Task: estimate the HISS result for rocksalt lanthanum phosphide (structure relaxed with r2SCAN+rVV10).
Answer: computed E_g (direct) 0.72 eV

Q: What does DFT (PBEsol) give for CsSmCdSe3 (Cmcm) (remark: 4f levels left out)?
A: The computed E_g (direct) is 2.00 eV.
In the lab, it shows a band gap of 2.45 eV (single crystal, (001) face).

Task: estimate the DFT (PBEsol) result for Na2ZnGe2Se6 (I4/mcm).
Answer: computed E_g (direct) 1.30 eV

Task: estimate the r2SCANh result for Hg2SO4 (P2/c).
Answer: computed E_g (direct) 3.98 eV

Task: estimate the HISS result for Ba2CuTeO6 (C2/m) (on the r2SCAN structure).
Answer: computed E_g (direct) 4.56 eV

Q: What does HISS give for Ga4SnS7 (Pc) (on the r2SCAN structure)?
A: The computed E_g (direct) is 3.88 eV.
Measurements on Ga4SnS7 (Pc) find a band gap of 3.1 eV.

Q: What does hybrid DFT (HSE06) give for antifluorite sodium telluride?
A: The computed E_g (direct) is 2.88 eV.

Task: estimate the r2SCANh result for inverse spinel magnesium ferrite (Imma).
Answer: computed E_g (direct) 2.60 eV

Task: estimate the r2SCAN with spin-orbit coupling result for KGaSnSe4 (I222) (structure relaxed with r2SCAN+rVV10).
Answer: computed E_g (direct) 2.01 eV
When KGaSnSe4 (γ, cubic, Pa-3) is measured, the band gap is 2.1 eV.

Task: estimate the CAM-B3LYP result for lanthanum copper oxyselenide (P4/nmm) (structure from r2SCAN relaxation).
Answer: computed E_g (direct) 5.53 eV
In experiments on LaCuOSe (P4/nmm), the band gap is 2.8 eV (direct).

Task: estimate the r2SCANh result for α-SnSe (Pnma).
Answer: computed E_g (direct) 1.80 eV
When it is measured, the smallest direct gap is 1.07 eV (orthorhombic (GeS-type, Pnma), single crystal, 20 K, photoreflectance).

Q: What does G₀W₀@HSE06 give for scheelite yttrium lithium fluoride (structure from r2SCAN relaxation)?
A: The computed E_g (direct) is 13.11 eV.
Measurements on LiYF4 (I41/a) find an optical gap of 10.7 eV (single crystal, reflection spectra).

Q: What does rVV10 give for β-MgMoO4 (C2/m)?
A: The computed E_g (direct) is 3.56 eV.
Experiment gives it a band gap of 4.97 eV (single crystal, optical absorption edge).

Task: estimate the DD-r2SCANH with spin-orbit coupling result for Na2In2SiS6 (Cc) (structure from r2SCAN relaxation).
Answer: computed E_g (direct) 4.36 eV
Experiment gives it a band gap of 3.27 eV (monoclinic).

Q: What does DFT (r2SCAN) give for chromium trichloride (C2/m)?
A: The computed E_g (direct) is 2.52 eV.
Measurements on it find an optical gap of 3.1 eV (monoclinic layered, optical transmission).

Task: estimate the mBJ result for PbCu2O2 (C2/c) (structure from r2SCAN relaxation).
Answer: computed E_g (direct) 0.68 eV
Experiment gives PbCu2O2 (C2/c) a band gap of 1.7 eV (powder, optical measurement).